DFT results

formula; space group; system; method; remark; result; experiment
tetragonal CuPd5Mg4; #123; platinum dopant on a palladium site (Pt_Pd) (next to 4 Cu, 4 Mg and 6 Pd), 1-in-20 replacement; PBEsol; -; density of states within about 0.4 eV of the Fermi level 0.307 states/eV per atom; -
Ga6AlN7; Cm; neutral Ga vacancy (site 3 of 6), 28-atom cell; WC; -; "net spin moment of the cell 3 μB; largest spin moment on one atom 0.243 μB"; -
monoclinic calcium metaniobate; #12; (0 1 0) slab, slab thickness = 3.8 Å; r2SCAN; -; ionization energy 7.46 eV; -
monoclinic CuAg2La4Mg; #12; -; HSE06; -; volume 28.2 Å³/atom; -
Pt6Ge3Si; Amm2; -; PET-OMat-S (machine-learned potential); -; volume 16.2 Å³/atom; -
cubic AuBa2As; #225; -; PBE0-1/3; -; computed band gap 1.85 eV; -
trigonal AlGa2In5N8; #156; cadmium dopant on an indium site (Cd_In) (site 1 of 5), 1-in-20 replacement; HSE06; doubtful: the k-mesh, or the interpolation on it, may be too coarse; computed widest gap near the Fermi level 1.095 eV; -
TaVN; P3m1; (11-20) surface, 7.5 Å film; r2SCAN+SOC; doubtful: it includes the strain energy of another functional's geometry; surface energy 2.97 J/m2; -
monoclinic Cd3MnMg4S4Te4; #8; -; r2SCAN; -; energy of formation -1.01 eV/atom; -
trigonal Cs2SiH6; #164; neutral vacant silicon site (Va_Si), supercell size: 54 atoms, reference: pure elements; r2SCAN; -; defect formation energy 2.20 eV; -
orthorhombic AlV5; #65; -; HSE06; -; bulk modulus 186 GPa; -
rhombohedral Rh3Y2Ge; #166; lanthanum dopant on an yttrium site (La_Y), 1-in-8 replacement; r2SCAN; -; density of states within about 0.4 eV of the Fermi level 0.495 states/eV per atom; -
rhombohedral NiFe7; #166; neutral vacant nickel site (Va_Ni), 32-atom simulation cell; PBEsol; -; "mean outward shift of the defect site's first shell of neighbours -0.084 Å; largest shift of a host atom 0.088 Å"; -
tetragonal ZnNi14Nb; #123; -; MS-B86bl; -; "density of states within about 0.4 eV of the Fermi level 0.937 states/eV per atom; spin polarisation near the Fermi level -57.97 %; largest spin moment on one atom 0.957 μB"; -
In2TeSe; P-6m2; -; SevenNet-0+D3(BJ) (machine-learned potential); -; energy of formation -0.37 eV/atom; -
rhombohedral CrZr7N8; #166; neutral vacant zirconium site (Va_Zr) (site 1 of 4), supercell size: 48 atoms, reference: pure elements; r2SCAN+rVV10; doubtful: it includes the strain energy of another functional's geometry; defect formation energy 3.10 eV; -
monoclinic AlInPSb; #9; (0 1 0) slab, slab thickness = 12.7 Å; TASK; -; computed smallest direct gap 2.007 eV; -
tetragonal V2ZnO4; -; -; r2SCAN; -; largest spin moment on one atom 1.554 μB; ordered moment = 0.65 μB (for V, 1.8 K, neutron powder diffraction)
PtPdSi; Amm2; -; PBEsol; -; density of states within about 0.2 eV of the Fermi level 0.208 states/eV per atom; -
Ag12Zn3Ga; P4/mmm; neutral Zn-on-Ag antisite (site 3 of 5), 32-atom cell, from the pure elements; optPBE-vdW; doubtful: it includes the strain energy of another functional's geometry; defect formation energy -0.07 eV; -
orthorhombic Ni2CoMoSi5; #44; (0 1 0) slab, slab thickness = 3.8 Å; r2SCAN+rVV10; -; work function 4.80 eV; -
Ti3O4; I4/mmm; -; N12; -; density of states within about 0.4 eV of the Fermi level 0.411 states/eV per atom; -
MnNiSn; P63/mmc; (10-10) surface, 11.2 Å film; HSE06; -; work function 4.54 eV; -
monoclinic Ga8As7Sb; #6; -; HISS; -; "computed widest gap near the Fermi level 1.217 eV; computed gap between filled and empty levels 1.217 eV"; -
MnMg2I6; -; neutral vacant manganese site (Va_Mn) in a sheet, 36-atom simulation cell; optPBE-vdW; -; work function 6.20 eV; -
Si3CSn2; Cm; (010) surface, 7.7 Å film; r2SCAN; -; computed band gap 0.00 eV; -
tetragonal MoWSi2; #99; neutral molybdenum-on-tungsten antisite defect (Mo_W), supercell size: 32 atoms, reference: pure elements; rev-vdW-DF2; doubtful: it includes the strain energy of another functional's geometry; defect formation energy -0.23 eV; -
tetragonal Mo2PbCaO8; #82; -; AM05; doubtful: it includes the strain energy of another functional's geometry; energy of formation -2.14 eV/atom; -
triclinic Al2Rb2As2O; #2; -; CAM-B3LYP; -; computed band gap 5.19 eV; -
trigonal Sn4S3SeTe4; #156; neutral selenium-on-sulfur antisite defect (Se_S) (site 3 of 3), 36-atom simulation cell; r2SCAN+D3(BJ); -; density of states within about 0.4 eV of the Fermi level 0.248 states/eV per atom; -
LiLa2FeO6; R-3; Sc substituting for Fe, 1 in 4; r2SCAN+rVV10; not the ground state; "net spin moment of the cell 7 μB; largest spin moment on one atom 2.474 μB"; -
monoclinic TaZrC2; #12; neutral vacant zirconium site (Va_Zr), supercell size: 32 atoms, reference: pure elements; PET-OMat-S (machine-learned potential); -; defect formation energy 5.96 eV; -